Task: estimate the HSE06 result for CaGe2S5 (space group Fd-3m).
Answer: calculated E_gap 3.14 eV

Q: What does HSE06+D3 give for rhombohedral mercury(I) iodide (space group No. 160)?
A: The calculated E_gap is 1.70 eV.
In experiments on HgI (I4/mmm), the band gap is 2.37 eV (at 300 K, by optical absorption, on a single crystal).

Q: What does HSE06 give for tetragonal SnHgLi2Te4 (space group No. 82)?
A: The calculated E_gap is 1.73 eV.

Task: estimate the HSE06 result for RbSrIrH6 (space group F-43m).
Answer: calculated E_gap 4.45 eV

Task: estimate the r2SCAN result for monoclinic CsBSe2 (space group No. 15).
Answer: calculated E_gap 2.65 eV

Q: What does HSE06 give for tetragonal Al2InRbTe4 (space group No. 97)?
A: The calculated E_gap is 2.64 eV.

Q: What does GW (G₀W₀@r2SCAN) give for tetragonal Li2KPS4 (space group No. 121)?
A: The calculated E_gap is 4.61 eV.

Q: What does r2SCAN give for monoclinic VRbTeO6 (space group No. 4)?
A: The calculated E_gap is 2.24 eV.

Task: estimate the r2SCAN+rVV10 result for hexagonal Pt2La2I (space group No. 194).
Answer: calculated E_gap 0.00 eV

Q: What does HSE06 give for Be(OH)2 (space group P212121)?
A: The calculated E_gap is 7.28 eV.

Task: estimate the HSE06 result for CsAuBr2Cl (space group I4/mmm).
Answer: calculated E_gap 0.76 eV

Q: What does r2SCAN give for orthorhombic BiAgSCl2 (space group No. 63)?
A: The calculated E_gap is 1.32 eV.